With r²SCAN, we obtain for wurtzite silicon carbide ((11-20) plane strained biaxially by +1.6%) a volume per atom of 10.6 Å³ per atom. In experiments on unstrained SiC (P63mc), the volume is 10.34 Å³/atom (diffraction).
Calculations on LaHBrI (R3m, #160) (pressure: 2 GPa) with DFT-LDA yield a calculated minimum direct energy gap of 3.010 eV.
With GGA-PBEsol, we obtain for AlGa4P4As (Imm2, #44) ((010) plane strained biaxially by +1.6%) (remark: doubtful) a mean high-frequency relative permittivity of 10.83 and a n_avg (long-wavelength limit, mean over directions) of 3.291.
With HSE, we obtain for ScSb2S4Br (C2/m, #12) a calculated bandgap of 1.95 eV.
Calculations on Al2GaN3 (P3m1, #156) (under uniaxial strain of -2% in the [0001] direction) with r2SCAN0 yield a calculated bandgap of 5.45 eV. In the lab, Al2GaN3 (alloy, P63mc) shows a band gap of 4.87 eV (film, optical transmittance and reflectance).
With r²SCAN, we obtain for α-zinc pyrovanadate ((001) plane strained biaxially by +3%) a lowest ω_opt(Γ) (< 0 if imaginary) of 78.08 cm⁻¹, a mean high-frequency relative permittivity of 4.037 and a n_avg (long-wavelength limit, mean over directions) of 2.009.
With MACE-MPA-0 (machine-learned potential), we obtain for HfZnO3 (R3c, #161) (remark: doubtful) a lowest ω_opt(Γ) (< 0 if imaginary) of 42.53 cm⁻¹.
With rVV10, we obtain for SnPb3S4 (Amm2, #38) ((001) plane strained biaxially by +1.6%) (remark: without LO-TO splitting) a top zone-centre optical mode of 238 cm⁻¹.
Calculations on CuCdAlSe3 (Cm) with GGA-PBEsol yield a Debye temperature from elastic constants of 245.4 K.
With DFT-LDA, we obtain for barium triselenide (P-42_1m, #113) a volume per atom of 26.0 Å³ per atom. As measured, it has a volume of 28.15 Å³/atom (diffraction).
With r²SCAN, we obtain for Au4NaRbP2 (I-4, #82) a calculated minimum direct energy gap of 0.924 eV.
With GGA-PBEsol, we obtain for AgTiZr (P4/mmm, #123) an electrical resistivity at 300 K of 40.8 μΩ cm.
With HSE, we obtain for NaFeO6Br (P312) (on the lattice of NaFeO6I) a net magnetization of 0.22 μB/atom.
With r²SCAN, we obtain for Ga2Ru (Fddd, #70) a length of lattice vector a of 4.728 Å, a b-axis lattice constant of 8.189 Å, a c lattice constant of 8.684 Å, a ρ of 9.503 g/cc, a mean distance to the closest neighbouring atom of 2.558 Å and a minimum first-shell distance around Ga of 2.558 Å. As measured, it has a = 8.19, c = 8.712 Å (orthorhombic TiSi2 type, ceramic, powder XRD, on the paper's own axes).
Calculations on Ta4Nb4Ni3Pd (I4mm) with MACE-MPA-0 (machine-learned potential) yield a polycrystalline transverse sound velocity of 2.424 km s⁻¹ and a Debye temperature from elastic constants of 321.1 K.
Calculations on tetragonal hafnia with PET-OMAD-S (machine-learned potential) yield a G_Hill of 72.87 GPa, an isotropic Young's modulus in the Voigt–Reuss–Hill (VRH) scheme of 192.8 GPa, an elastic stiffness coefficient c11 of 371.7 GPa, an elastic stiffness coefficient c12 of 216.3 GPa, an elastic stiffness coefficient c13 of 57.10 GPa and an elastic stiffness coefficient c33 of 292.6 GPa. Experimentally, HfO2 (P21/c) has a shear modulus of 109.2 GPa (powder, sonic resonance at room temperature). Experimentally, HfO2 (monoclinic, P21/c) has a Young's modulus of 240 GPa (298 K).